Computed values

Within r2SCAN, potassium tetrabromoplatinate (K2PtBr4) (#123) ((001) plane strained biaxially by +2.4%) is found to have a computed minimum direct band gap of 1.717 eV.
Within rev-vdW-DF2, Mn2AsP2 (#194) is found to have a cell volume per atom of 12.9 Å3/atom.
ordered MgSn0.5Ge0.5O3 (#146) (uniaxial ε_[11-20] = +2%, ε_⊥ = 0) was studied in PBE, where its computed band gap equals 2.83 eV.
Within LDA, Bi4SeTe5 (Cm) is found to have a cell volume per atom of 31.4 Å3/atom.
ferrous bromide (FeBr2) (#164) (cell parameters taken from FeCl2) was studied in PBE, where its mean density of states in a window of roughly ±0.2 eV centred on E_F equals 0.671 states/eV per atom, its average Fermi velocity equals 1.696 10⁵ m/s, its spin polarization near E_F equals -99.89 % and its maximum local spin moment equals 3.429 μ_B. Experimentally, unstrained FeBr2 (CdI2 type, P-3m1) has an ordered moment of 4.4 μB (for Fe, extrapolated to 0 K).
CuAu-ordered GaAlAs2 (P-4m2) (-3% uniaxial strain along [100]) was studied in LDA, where its c lattice constant equals 5.689 Å, its mass per unit volume equals 4.694 g/cm³, its avg. NN distance r_NN equals 2.411 Å, its shortest As–X distance (X in the first shell) equals 2.409 Å, its maximum first-shell As–neighbour separation r_max equals 2.431 Å and its mean strain normal to the load axis equals 0.731 %.
Within r2SCAN, ordered In0.5Al0.5BN2 (#6) ((010) plane strained biaxially by +3%) (remark: doubtful) is found to have a hole effective mass m_h* harmonically averaged over directions of 0.451 m₀.
cesium tetrahydroaluminate (CsAlH4) (#119) was studied in PBE, where its electron effective mass equals 0.48 m₀.
4H-carborundum ((11-20) plane strained biaxially by +2%) was studied in GFN1-xTB (tight binding), where its hole effective mass m_h* harmonically averaged over directions equals 0.985 m₀, its strain energy E_s equals 12.48 meV/atom and its mean biaxial stress (tension positive) equals 8.659 GPa. Experiment gives unstrained SiC (4H, P63mc) a hole mass of 1 m_e (300 K).
Within MACE-MPA-0 (machine-learned potential), Ba2VNbO6 (P4/mmm) is found to have a cell volume per atom of 14.0 Å3/atom.
Within MACE-MPA-0 (machine-learned potential), yttrium lutetium oxide (YLuO3) (#194) (uniaxial [0001] strain of -1.2%) is found to have a strain energy E_s of 1.131 meV/atom and a uniaxial stress (tension positive) of -2.040 GPa.
Within PBE, ordered NbSe1.5Te0.5 (#187) (P3m1-ordered, unlike-pair fraction 15%) (remark: doubtful) is found to have a mean density of states in a window of roughly ±0.4 eV centred on E_F of 0.731 states/eV per atom.
Within PBE, calcium zinc oxide (CaZnO2) (#166) (remark: doubtful: it includes the strain energy of another functional's geometry) is found to have an enthalpy of formation of -2.05 eV/atom.
lanthanum iridium phosphide (LaIrP) (#109) ((110) plane strained biaxially by -1.5%) was studied in PBEsol, where its cell volume per atom equals 19.8 Å3/atom.
neodymium iron silicide (NdFeSi) (#129) (-4.5% (001) biaxial strain, out-of-plane dimension fixed) was studied in PBE (remark: doubtful), where its avg. NN distance r_NN equals 2.500 Å, its shortest Nd–X distance (X in the first shell) equals 2.932 Å and its maximum first-shell Nd–neighbour separation r_max equals 3.427 Å.
NaH (Fm-3m) (+1% biaxial strain in the (001) plane) was studied in PET-OMat-S (machine-learned potential), where its frequency of the lowest Γ-point optical mode (negative values denote imaginary frequencies) equals 444.6 cm-1.
potassium scandium titanium oxide (KScTi2O6) (#123) was studied in PBE, where its hole effective mass m_h* harmonically averaged over directions equals 1.172 m₀.
Within PBE, L10 iron palladium is found to have a cell volume per atom of 13.8 Å3/atom.
niobium titanium aluminum carbide (NbTiAlC) (#156) was studied in PET-OMAD-S (machine-learned potential), where its enthalpy of formation equals -0.68 eV/atom.
Within PBEsol, calcium iron fluoride (CaFeF4) (#140) ((001) plane strained biaxially by -1.2%) is found to have a cell volume per atom of 12.4 Å3/atom.
Within PBE, ordered Ge0.5Si0.5S2 (#82) (uniaxial [110] strain of +1.2%) (remark: doubtful) is found to have a hole effective mass m_h* harmonically averaged over directions of 1.333 m₀.
iron lithium selenide (Fe3Li3Se4) (#8) (cell parameters taken from Fe3Cu3Se4) was studied in PBE, where its mean density of states in a window of roughly ±0.2 eV centred on E_F equals 0.743 states/eV per atom, its spin polarization near E_F equals -27.66 % and its maximum local spin moment equals 2.515 μ_B.
Within rev-vdW-DF2, aluminum tantalum selenide (AlTaSe4) (#187) is found to have an enthalpy of formation of -0.59 eV/atom.
Within LDA, beryllium magnesium mercury sulfide (BeMg3Hg3S7) (#160) ((0001) plane strained biaxially by +1.5%) is found to have an electron effective mass of 0.12 m₀.
SnBiSbS4 (#160) was studied in r2SCAN+rVV10, where its enthalpy of formation equals -0.21 eV/atom.
Within WC, a sheet of tantalum(IV) sulfide (TaS2) (remark: without LO-TO splitting) is found to have a highest phonon wavenumber at q = 0 (without LO–TO splitting) of 391 cm-1.
Within r2SCAN, W4HfCN4 (R3m) is found to have a computed band gap of 0.00 eV.
titanium hafnium niobium silicide (TiHf2NbSi8) (#25) was studied in PBE, where its mean density of states in a window of roughly ±0.4 eV centred on E_F equals 0.350 states/eV per atom.
tantalum tungsten molybdenum nitride (TaW3Mo2N6) (#156) ((0001) plane strained biaxially by +1.6%) was studied in r2SCAN, where its cell volume per atom equals 10.5 Å3/atom.
Within r2SCAN, strontium lanthanum nickel oxide (SrLa2NiO5) (#140) is found to have a net magnetic moment μ of 0.22 μB per atom.
Within WC, tetragonal BaTiO3 (P4mm) (at 4 GPa) is found to have a computed minimum direct band gap of 2.067 eV. Experimentally, BaTiO3 (P4mm) at ambient pressure has a smallest direct gap of 3.05 eV (298 K, optical absorption).
Ge2N2O (#36) (uniaxial [001] strain of -1%) was studied in vdW-DF-C09, where its cell volume per atom equals 13.5 Å3/atom. When unstrained Ge2N2O (Cmc21) is measured, the volume is 13.68 Å³/atom (diffraction).